rhombohedral NaTaO3 (sodium tantalum oxide) [R-3c]; HSE; enthalpy of formation -2.73 eV/atom [measured: NaTaO3 (orthorhombic perovskite, Pnma): formation enthalpy = -1378 kJ/mol, or -2.856 eV/atom (powder, 298 K, oxide melt solution calorimetry with thermochemical cycle)]
triclinic Pd4Cu5Ge [P-1]; r²SCAN; enthalpy of formation -0.21 eV/atom
monoclinic Ga2Ti6O13 [C2/m]; r²SCAN; enthalpy of formation -2.90 eV/atom
monoclinic TiTaO4 [Pc]; r2SCAN+U; enthalpy of formation -3.23 eV/atom
orthorhombic Mg8GeSb [Pmmm]; vdW-DF-cx; enthalpy of formation -0.10 eV/atom
rock-salt CaTe [Fm-3m]; r2SCAN+rVV10; enthalpy of formation -1.93 eV/atom [measured: formation enthalpy = -263.6 kJ/mol (B1, 298.15 K)]
triclinic Sn(NH3)BrCl [P1]; rev-vdW-DF2; enthalpy of formation -0.66 eV/atom
orthorhombic Y3GaTe6 [Cmc21]; r²SCAN; enthalpy of formation -1.32 eV/atom